DFT results

According to MACE-MPA-0 (machine-learned potential), NbW2Mo3 (C2/m) has a bulk modulus of 315 GPa. According to BLYP, Ti2HfCN2 (Imm2) has a calculated band gap of 0.00 eV. According to GGA-PBE, the (110) surface of TiCoCuAl (P4mm) (d_slab = 6.0 Å) has a density of states within about 0.2 eV of the Fermi level of 0.638 states/eV per atom. According to WC, an atomically thin sheet of WSSe (P-3m1) (4-layer) has a mean electron effective mass of 0.54 m_e. At the WC level, the (001) surface of PdSi (Pmmn) (10.0 Å film) shows a density of states within about 0.2 eV of the Fermi level of 0.216 states/eV per atom. According to r2SCAN meta-GGA, Ga substituting for Cd (site 2 of 2) in Mg2CdZnO4 (Cm) (1 in 4) has a lattice constant a of 20.17 Å, a lattice constant b of 3.083 Å, a lattice constant c of 5.347 Å, a mean distance from the doped site to its 6 nearest neighbours of 2.062 Å and a change in volume per atom of -1.045 %. According to MACE-MPA-0+D3(BJ) (machine-learned potential), an atomically thin sheet of NaGeI3 (P21/m) (2-layer) has a cleavage energy of 0.37 J/m2. According to GGA-PBEsol, the (11-20) surface of aluminum monoxycarbide (R3m) (d_slab = 6.5 Å) has a surface energy of 1.47 J/m2. According to PBE+D3(BJ), SnCuO2 (P4mm) has a volume of 15.0 Å³/atom. According to GGA-PBE, the (010) surface of Pt6STe5 (Cm) (11.7 Å film) has a density of states within about 0.2 eV of the Fermi level of 0.360 states/eV per atom. At the GGA-PBEsol level, LiAlC (F-43m) (remark: doubtful) shows a static dielectric constant of 12.6. At the r2SCAN meta-GGA level, a neutral Cu interstitial in AlPO4 (I-4) (under -1.5% of biaxial strain in the (001) plane, 48-atom cell) shows a net spin moment of the cell of 1 μB and a largest spin moment on one atom of 0.211 μB. At the r2SCAN meta-GGA level, the (001) surface of NiAl2 (Immm) (d_slab = 16.0 Å) (remark: doubtful: it includes the strain energy of another functional's geometry) shows a surface energy of 1.83 J/m2. At the GGA-PBE level, La4Hf3ZrO14 (R-3m) shows a longitudinal speed of sound in a polycrystal of 6.122 km/s, a transverse speed of sound in a polycrystal of 3.431 km/s and an elastic Debye temperature of 466.6 K. At the GGA-PBEsol level, the (100) surface of KC (Immm) (d_slab = 4.7 Å) shows a surface energy of 0.28 J/m2. According to GGA-PBEsol, the (110) surface of Li2AuGa (F-43m) (d_slab = 6.5 Å) has a surface energy of 0.96 J/m2. At the SevenNet-l3i5 (machine-learned potential) level, ordered In0.8Ga0.2As (R3m) shows a volume of 28.5 Å³/atom. In the lab, bulk TlBr (Pm-3m) shows a smallest direct gap of 3.05 eV (optical). According to PBE0@PBE, the (001) surface of rock-salt TlBr (Fm-3m) (6.8 Å film) has a calculated smallest direct gap of 4.604 eV. In experiments on bulk GeO2 (rutile, P42/mnm), the optical gap is 5.35 eV (direct-allowed transition). At the PBE0@PBE level, the (001) surface of rutile GeO2 (P42/mnm) (5.8 Å film) shows a calculated band gap of 4.81 eV. According to GGA-PBEsol, Ge at the Sb position in Ga3As2Sb (P3m1) (on 1 of 4 sublattice sites) has a substitution energy of 0.33 eV. At the GGA-PBE level, S at the N position (next to 1 Ge and 2 Si) in ordered Ge1.5Si1.5N4 (P-6) (on 1 of 24 sublattice sites) shows a lattice constant a of 7.948 Å, a lattice constant c of 3.062 Å, a mean distance from the doped site to its 3 nearest neighbours of 2.266 Å and a change in volume per atom of 3.282 %. At the WC level, the (100) surface of BaPtSi3 (I4mm) (4.4 Å film) (remark: doubtful: it includes the strain energy of another functional's geometry) shows a surface energy of 1.06 J/m2. At the r2SCAN meta-GGA level, the (11-20) surface of ilmenite-type ZnGeO3 (R-3) (7.5 Å film) shows a calculated band gap of 2.55 eV. According to HSE06 hybrid DFT, Sb at the Mo position in ordered W0.5Mo0.5S2 (P-6m2) (25% Sb doping, +2.25% biaxial strain in the (0001) plane) has a calculated gap between filled and empty levels of 0.000 eV. According to r2SCAN+D3(BJ), a sheet of Sb2SeTe2 (R3m) (3 layers) has a cleavage energy of 0.42 J/m2. According to PET-OMAD-S+D3(BJ) (machine-learned potential), Al8AsPSb6 (Amm2) has a shear modulus (Hill average) of 29.69 GPa, a Young's modulus (Hill average) of 76.46 GPa, a highest zone-centre vibration of the computed cell of 397.6 cm⁻¹, an energy of mixing from Al4PSb3 and Al4AsSb3 in the Pmm2 structure of 0.237 meV/atom, a Poisson's ratio (Hill average) of 0.288 and a Vickers hardness (empirical estimate) of 4.483 GPa. According to r2SCAN meta-GGA, an atomically thin sheet of BiSb3S3Te3 (Cm) (2-layer) (remark: doubtful) has an ionization energy of 5.32 eV. At the GGA-PBEsol level, Cu2S (I41/amd) (under +0.75% of biaxial strain in the (001) plane) shows a density of states within about 0.4 eV of the Fermi level of 0.089 states/eV per atom. At the PBE+D3(BJ) level, the (001) surface of KSbS2 (C2/c) (d_slab = 11.9 Å) shows an electron affinity of 3.41 eV. At the GGA-PBE level, As at the S position (next to 3 Ta) in MoTaS4 (P-6m2) (on 1 of 16 sublattice sites) shows a density of states within about 0.4 eV of the Fermi level of 0.365 states/eV per atom. Experiment gives TiO2 (rutile, P42/mnm) a mean surface energy of 2.2 J/m² (surface enthalpy). At the PET-OMAD-S (machine-learned potential) level, the (10-11) surface of titanium dioxide (P3121) (d_slab = 3.9 Å) shows a surface energy of 0.54 J/m2. According to PET-OMat-S (machine-learned potential), a neutral Al self-interstitial in Al3P2As (P1) (24-atom cell, chemical potentials of the pure elements) has a formation energy of 3.36 eV.